Calculated properties

crystal & symmetry & system & theory & remark & calculated band gap [eV] & lab value \\
\hline
YSc2N3 & P-3m1 & (10-10) surface, 5.7 Å film & DFT-PBE & - & 0.00 & - \\
GaAlSb2 & P3m1 & (11-20) surface, 8.8 Å film & BLYP+D3 & - & 1.09 & - \\
TiV2MoO8 & P-1 & - & DFT-HSE06 & - & 0.00 & - \\
Tl3AlGa2Se5Te & Cm & - & HSE06@PBE & - & 0.86 & - \\
vacancy-ordered double perovskite cesium hexabromoplatinate & - & (110) surface, film 7.5 angstroms in thickness & r²SCAN+D3(BJ)-ATM & - & 1.87 & bulk Cs2PtBr6 (Fm-3m): optical gap 1.88 eV (powder) \\
delafossite LaCuO2 & R-3m & - & DFT-HSE06 & - & 3.96 & - \\
chalcopyrite CdGeAs2 & I-42d & (110) surface, 8.4 Å film & HSE06+D3(BJ) & - & 1.24 & bulk CdGeAs2 (I-42d): band gap 0.53 eV \\
ordered Sn0.5Si0.5O2 & C2221 & (110) surface, film 5.1 angstroms in thickness & PBE0@PBE & - & 5.19 & - \\
ordered CdSe0.5Te0.5 & P3m1 & (11-20) surface, film 11.1 angstroms in thickness & DFT-PBE & - & 1.31 & - \\
zinc-blende gallium phosphide & - & (110) surface, film 7.7 angstroms in thickness & PBE+SOC & - & 1.22 & GaP (F-43m): band gap 2.25 eV (p-type) \\
FeNiB2 & P21/m & (010) surface, film 7.5 angstroms in thickness & DFT-PBE & doubtful: the gap is so narrow that the bands may be crossed or inverted & 0.04 & - \\
TaWS2Se2 & Pm & atomically thin sheet, 1 layer thick & r²SCAN+rVV10 & - & 0.00 & - \\
BN (boron nitride) & P-6m2 & atomically thin sheet, 1 layer thick & DFT-HSE06 & - & 5.63 & BN (P-6m2): optical gap 5.83 eV (film, 1 layer, UV-vis absorption) \\
3R-WS2 & R3m & sheet, 2 layers & r²SCAN+rVV10 & - & 1.50 & WS2 (R3m): band gap 2.56 eV (film, 1 layer, UPS and inverse photoemission) \\
Fe6AlAsN2 & I-42m & (100) surface, film 5.2 angstroms in thickness & DFT-PBEsol & - & 0.00 & - \\
ordered Hf0.5Zr0.5O2 & I41/a & - & WC & - & 4.15 & - \\
zinc-blende Si0.5Ge0.5 & - & - & DFT (LDA) & - & 0.49 & Si0.5Ge0.5 (alloy, amorphous): optical gap 1.45 eV (film, hydrogenated a-Si,Ge:H, about 50 at.% Ge, glow discharge, Tauc plot) \\
Fe (iron) & - & (0001) surface slab, ca. 10 Å thick, outermost iron exchanged for copper & DFT-r2SCAN & doubtful & 0.00 & - \\
Sc2F3Br3 & R3 & sheet, 2 layers & PBE0+D3(BJ) & - & 4.33 & - \\
Zr2Au & I4/mmm & (100) surface, film 8.3 angstroms in thickness & DFT-PBE & - & 0.00 & - \\
LaB12 (lanthanum dodecaboride) & Fm-3m & (001) surface, film 3.8 angstroms in thickness & PBE+rVV10L & - & 0.00 & - \\
HfSiO4 (hafnium silicate) & Cmmm & (010) surface, film 13.1 angstroms in thickness & DFT-PBE & - & 1.56 & bulk HfSiO4 (amorphous): band gap 6.0 eV \\
LaFe2Ge2 & I4/mmm & (101) surface, film 3.8 angstroms in thickness & DFT-r2SCAN & doubtful & 0.00 & bulk LaFe2Ge2 (I4/mmm): band gap 0 eV (a metal, no gap) \\
BAl2P2As & Imm2 & (100) surface, film 7.3 angstroms in thickness & PBE0@PBE & - & 2.41 & - \\